First-principles data

According to r2SCAN, Hg2MoO4 in P2/c, no. 13 has a theoretical minimum direct energy gap of 2.74 eV.
According to HSE06, cinnabar-type HgSe in P3221 has a theoretical minimum direct energy gap of 1.62 eV. When HgSe (F-43m) is measured, the band gap is 0.0 eV (zero-gap material).
At the HSE06 level, KBeH3 in Pm-3m, no. 221 shows a theoretical minimum direct energy gap of 4.42 eV.
According to HSE06, ferroelectric LiNbO3 in R3c, no. 161 has a theoretical minimum direct energy gap of 5.13 eV. In experiments on it, the smallest direct gap is 3.8 eV (single crystal, optical absorption).
At the HSE06 level, LiVMoO6 in R3, no. 146 shows a theoretical minimum direct energy gap of 4.00 eV.
At the HSE06 level, Sr2ThMn2As4 in R-3m, no. 166 shows a theoretical minimum direct energy gap of 1.65 eV.
According to HSE06, cubic perovskite CsGeI3 has a theoretical minimum direct energy gap of 0.71 eV. In experiments on CsGeI3 (R3m), the band gap is 1.6 eV.
According to HSE06+D3, TaO2Br in Cmcm has a theoretical minimum direct energy gap of 2.81 eV, a theoretical density of 7.29 g/cc and an E_hull (compound itself excluded from the hull) of -23 meV/atom.
According to HSE06, double perovskite Ba2CaMoO6 has a theoretical minimum direct energy gap of 3.53 eV.
At the HSE06 level, alpha-SnO in P4/nmm shows a theoretical minimum direct energy gap of 2.58 eV. Measurements on it find a smallest direct gap of 2.5 eV.
According to HSE06, CuAl2P5 in Pmn21, no. 31 has a theoretical minimum direct energy gap of 1.69 eV.
At the HSE06 level, LaGaSe2 in R-3m, no. 166 shows a theoretical minimum direct energy gap of 2.12 eV.
According to HSE06, Na3(SeO3)F in R3m has a theoretical minimum direct energy gap of 5.55 eV.
At the HSE06 level, CuGa5Ti2O12 in Pbam shows a theoretical minimum direct energy gap of 2.92 eV.
According to HSE06, WO3 in P63/m, no. 176 has a theoretical minimum direct energy gap of 4.91 eV. Experimentally, WO3 (P21/c) has a smallest direct gap of 3.5 eV (direct optical gap, photoelectrochemical).
At the HSE06 level, Ba2Pb(BO3)2 in C2/m, no. 12 shows a theoretical minimum direct energy gap of 4.09 eV.